Simulation summary

[PET-OMAD-S (machine-learned potential)] Mg2STe [P3m1] (remark: without LO-TO splitting): ω_max(Γ) = 337 cm-1
[DFT (r2SCAN)] Rh2ZnIn [P4/mmm], +2% biaxial strain in the (110) plane (remark: without LO-TO splitting): ω_max(Γ) = 209 cm-1
[DFT (LDA)] Cd2 Hg2 S3 Se1 [No. 5] (remark: without LO-TO splitting): ω_max(Γ) = 288 cm-1
[PET-OMat-S (machine-learned potential)] Ge4 Mo1 W1 [No. 65], at 3 gigapascals (remark: without LO-TO splitting): ω_max(Γ) = 256 cm-1
[hybrid DFT (HSE06)] Ge1 Hg1 Sb2 [No. 166], cell parameters taken from InGeSb₂ (remark: without LO-TO splitting): ω_max(Γ) = 125 cm-1
[DFT-PBEsol] Pt2SiGe2 [Cm] (remark: without LO-TO splitting): ω_max(Γ) = 395 cm-1
[hybrid DFT (HSE06)] ZrIr2Zn [P4/mmm] (remark: without LO-TO splitting): ω_max(Γ) = 222 cm-1
[SevenNet-l3i5 (machine-learned potential)] As2 O8 Sr1 Zr1 [No. 12] (remark: without LO-TO splitting): ω_max(Γ) = 901 cm-1
[PET-OMAD-S (machine-learned potential)] Al4 As3 In2 P3 [No. 156], under biaxial strain of +1% in the (0001) plane (remark: without LO-TO splitting): ω_max(Γ) = 441 cm-1
[DFT (r2SCAN)] Hg1 S1 Te1 Zn1 [No. 24], -0.75% uniaxial deformation along [001] (remark: without LO-TO splitting): ω_max(Γ) = 290 cm-1
[DFT-PBEsol] Hg1 S2 Sn1 [No. 156], +1% uniaxial deformation along [112̄0] (remark: doubtful: it relaxed to a cell whose proportions differ from the given one's by over 8%; without LO-TO splitting): ω_max(Γ) = 340 cm-1
[DFT-PBEsol] Cd1 Pb4 Se5 [No. 87] (remark: without LO-TO splitting): ω_max(Γ) = 142 cm-1
[DFT-PBEsol] Al2 As1 In3 Sb4 [No. 160], at 4.5 gigapascals (remark: without LO-TO splitting): ω_max(Γ) = 373 cm-1
[DFT-PBEsol] Cd1 Mg1 Sr10 [No. 139] (remark: without LO-TO splitting): ω_max(Γ) = 164 cm-1
[DFT-PBEsol] Rh3 Sb1 [No. 221] (remark: without LO-TO splitting): ω_max(Γ) = 237 cm-1
[DFT-PBEsol] Se2 Sn1 Te2 Ti1 [No. 12], cell parameters taken from HfSnSe₂Te₂ (remark: without LO-TO splitting): ω_max(Γ) = 238 cm-1
[hybrid DFT (HSE06)] Ac1 H6 Rh1 [No. 166], under biaxial strain of -3% in the (0001) plane (remark: without LO-TO splitting): ω_max(Γ) = 2032 cm-1
[DFT-PBEsol] Ag1 F6 Fr2 Ga1 [No. 225] (remark: without LO-TO splitting): ω_max(Γ) = 482 cm-1
[DFT (r2SCAN)] Pd2AgGa [I4/mmm] (remark: without LO-TO splitting): ω_max(Γ) = 207 cm-1
[DFT-PBEsol] 27R-SiC [R3m], -3% uniaxial strain along [1-100] (remark: without LO-TO splitting): ω_max(Γ) = 953 cm-1 [measured: unstrained SiC (3-layer polytype, F-43m): highest zone-centre phonon 795 cm⁻¹ (Raman)]
[DFT (r2SCAN)] Cu1 S7 Sn1 Y3 [No. 173] (remark: without LO-TO splitting): ω_max(Γ) = 388 cm-1
[DFT-PBEsol] rock-salt CaO [Fm-3m], -1.6% biaxial strain in the (111) plane (remark: without LO-TO splitting): ω_max(Γ) = 291 cm-1 [measured: unstrained CaO (Fm-3m): highest zone-centre phonon 295 cm⁻¹ (infrared dielectric response)]
[MACE-MPA-0+D3(BJ) (machine-learned potential)] SnWMoS6 [Cm], +2% uniaxial strain along [010] (remark: without LO-TO splitting): ω_max(Γ) = 404 cm-1
[DFT-PBEsol] B1 Ni1 Rh2 Y1 [No. 123] (remark: without LO-TO splitting): ω_max(Γ) = 547 cm-1
[PET-MAD-S 1.6 (machine-learned potential)] Ge1 Si1 Ta2 V2 [No. 99] (remark: without LO-TO splitting): ω_max(Γ) = 413 cm-1
[hybrid DFT (HSE06)] Ag1 Al3 Sc4 [No. 139] (remark: without LO-TO splitting): ω_max(Γ) = 319 cm-1
[DFT-PBEsol] As1 B4 P1 Sb2 [No. 25] (remark: without LO-TO splitting): ω_max(Γ) = 699 cm-1
[DFT-PBEsol] Be2 Ge1 P4 Sn1 [No. 82], under biaxial strain of -1.5% in the (001) plane (remark: without LO-TO splitting): ω_max(Γ) = 633 cm-1
[PET-OMat-S (machine-learned potential)] Sb4 Sc7 Zr1 [No. 121] (remark: without LO-TO splitting): ω_max(Γ) = 270 cm-1
[EAM (force field)] Ag1 Cu2 Pt1 [No. 65] (remark: doubtful: it relaxed to a cell whose proportions differ from the given one's by over 8%; without LO-TO splitting): ω_max(Γ) = 250 cm-1
[hybrid DFT (HSE06)] Si3 Sn1 [No. 44], uniaxial [001] strain of +1.6%, laterally clamped (remark: without LO-TO splitting): ω_max(Γ) = 472 cm-1
[hybrid DFT (HSE06)] Ag3 Pt1 [No. 221], at 8 gigapascals (remark: without LO-TO splitting): ω_max(Γ) = 198 cm-1